In the lab, Co (P63/mmc) shows an ordered moment of 1.71 μB (powder, for Co) and a plasma energy of 3.97 eV (Drude fit by eye to infrared optical constants). At the PBEsol level, hcp Co (P63/mmc) shows a mean density of states in a window of roughly ±0.4 eV centred on EF of 0.974 states/eV per atom, a spin polarization P close to the Fermi level of -47.79 %, a highest spin moment of any atom of 1.583 Bohr magnetons, an orientationally averaged unscreened plasma frequency of 6.358 eV, a free-carrier plasma energy in the ab plane of 6.123 eV and an ωp ∥ c of 6.803 eV. At the PBE level, SrPt3O4 (Pm-3n) shows a mean density of states in a window of roughly ±0.4 eV centred on EF of 0.223 states/eV per atom. At the r²SCAN level, ordered CdS0.75Se0.25 (R-3m) shows a mean density of states in a window of roughly ±0.4 eV centred on EF of 0.041 states/eV per atom. At the r²SCAN level, a freestanding sheet of ordered Sn0.5Ge0.5Te1.25Se0.75 shows a mean density of states in a window of roughly ±0.4 eV centred on EF of 0.391 states/eV per atom and a mixing energy relative to isostructural SnGeSe4 and SnGeTe4 sheets of 33.60 meV atom⁻¹. According to PBEsol, a C-for-B substitution in TiCrB4 (P6/mmm) (with 6.25% carbon) has a mean density of states in a window of roughly ±0.4 eV centred on EF of 0.495 states/eV per atom, a spin polarization P close to the Fermi level of 34.66 %, a net spin magnetisation per cell of 5.039 Bohr magnetons and a highest spin moment of any atom of 1.259 Bohr magnetons. According to r²SCAN, a W-for-vanadium substitution in VTaC2 (P4/mmm) (with 25% tungsten) has a mean density of states in a window of roughly ±0.4 eV centred on EF of 0.470 states/eV per atom. According to revPBE, TiNbC2 (P4/mmm) has a mean density of states in a window of roughly ±0.4 eV centred on EF of 0.313 states/eV per atom. According to TPSS, a Nb-for-W substitution in ordered W0.25Mo0.75N (P-3m1) (1 of 4 replaced) has a mean density of states in a window of roughly ±0.4 eV centred on EF of 0.402 states/eV per atom. At the r²SCAN level, Ta2NbSi6 (C222) shows a mean density of states in a window of roughly ±0.4 eV centred on EF of 0.291 states/eV per atom. At the GFN1-xTB (tight binding) level, Nb2WMoS8 (P3m1) shows a mean density of states in a window of roughly ±0.4 eV centred on EF of 0.477 states/eV per atom. According to r²SCAN, a Ti-for-Zr substitution in ZrNb3C4 (R-3m) (1 of 4 replaced) has a mean density of states in a window of roughly ±0.4 eV centred on EF of 0.325 states/eV per atom. At the PBE level, an Al-for-Si substitution (site 1 of 5) in GeSi5C5Sn (P3m1) (1 of 20 replaced) shows a mean density of states in a window of roughly ±0.4 eV centred on EF of 0.097 states/eV per atom.